We ran PBE+U on Ag<sub>2</sub>Ti<sub>8</sub>CrO<sub>19</sub> (silver titanium chromium oxide) [C2/m] and found that its volume is 12.1 Å³ per atom.
We ran GGA-PBE on Y2Co3Ni9P7 [P-6] and found that its volume is 12.2 Å³ per atom.
When TaTe2 [R-3m] is calculated with r2SCAN+rVV10, the volume is 27.8 Å³ per atom. When TaTe2 (C2/m) is measured, the volume is 26.32 Å³/atom (diffraction).
When LaNi2ZnSi [I4mm] is calculated with GGA-PBEsol, the volume is 16.4 Å³ per atom.
We ran GGA-PBE on Ta<sub>3</sub>VS<sub>10</sub> (tantalum vanadium sulfide) [P4mm] (under 1 GPa) and found that its volume is 32.7 Å³ per atom.
When CoVSe<sub>4</sub> (cobalt vanadium selenide) [Cmmm] (under 10 GPa) is calculated with LDA, the volume is 16.8 Å³ per atom.
We ran MACE-MPA-0 (machine-learned potential) on CdMg<sub>2</sub>O<sub>3</sub> (cadmium magnesium oxide) [I-4m2] and found that its volume is 13.7 Å³ per atom.
When CFKO<sub>3</sub>Sr [P-6m2] (ε_[0001] = +4.5%, uniaxial) is calculated with PBE+D3(BJ)-ATM, the volume is 16.8 Å³ per atom. Experimentally, unstrained CFKO3Sr (P-6m2) has a volume of 16.07 Å³/atom (293 K, diffraction).
When Na<sub>5</sub>LiSe<sub>6</sub> (sodium lithium selenide) [P-62m] is calculated with PET-MAD-S 1.6 (machine-learned potential), the volume is 25.0 Å³ per atom.
When LaSnAlTiO6 [F-43m] is calculated with LDA, the volume is 11.0 Å³ per atom.
When the Ni-Al compound NiAl [R-3m] (under biaxial strain of +1.6% in the (0001) plane) is calculated with PET-OMat-S (machine-learned potential), the volume is 12.8 Å³ per atom. As measured, unstrained NiAl (Pm-3m) has a volume of 11.96 Å³/atom (diffraction).
We ran r²SCAN on LiLaZrTiO6 [P2/m] and found that its volume is 12.5 Å³ per atom.
We ran LDA on HfSSe [P3m1] (under biaxial strain of +1.5% in the (0001) plane) and found that its volume is 22.6 Å³ per atom.
When CdZnSe<sub>2</sub> (cadmium zinc selenide) [P3m1] is calculated with PBE+D3, the volume is 25.8 Å³ per atom.
We ran PET-MAD-S 1.6 (machine-learned potential) on In2GaAl3N6 [Cm] (-0.75% biaxial strain in the (001) plane) and found that its volume is 12.0 Å³ per atom.
We ran PBE+D3(BJ) on Ga<sub>3</sub>InS<sub>2</sub>Se<sub>2</sub> [P3m1] (under biaxial strain of +2% in the (0001) plane) and found that its volume is 25.0 Å³ per atom.
We ran GGA-PBEsol on NiAs-type PtSn and found that its volume is 20.0 Å³ per atom. In the lab, it shows a volume of 19.81 Å³/atom (diffraction).
When GeNiPtSi [Pmc2<sub>1</sub>] is calculated with GGA-PBE, the volume is 14.6 Å³ per atom.
We ran WC on K<sub>2</sub>SnF<sub>6</sub> (potassium tin fluoride) [P-3m1] and found that its volume is 15.6 Å³ per atom.
We ran GGA-PBEsol on Ge3Si3N8 [R-3m] (+2.4% uniaxial strain along [0001]) and found that its volume is 9.2 Å³ per atom.
When GeO<sub>6</sub>Si<sub>2</sub> [C2] (under biaxial strain of -1% in the (001) plane) is calculated with GGA-PBEsol, the volume is 12.9 Å³ per atom.
When w-BN [P63mc] is calculated with GGA-PBE, the volume is 6.0 Å³ per atom. In the lab, BN (F-43m) shows a volume of 5.91 Å³/atom (diffraction).
We ran GGA-PBEsol on AgMn<sub>4</sub>O<sub>8</sub> (silver manganese oxide) [R-3m] (ε_[11-20] = +2.4%, uniaxial) and found that its volume is 12.2 Å³ per atom.
We ran GGA-PBE on TiGe (titanium germanide) [F-43m] and found that its volume is 25.1 Å³ per atom.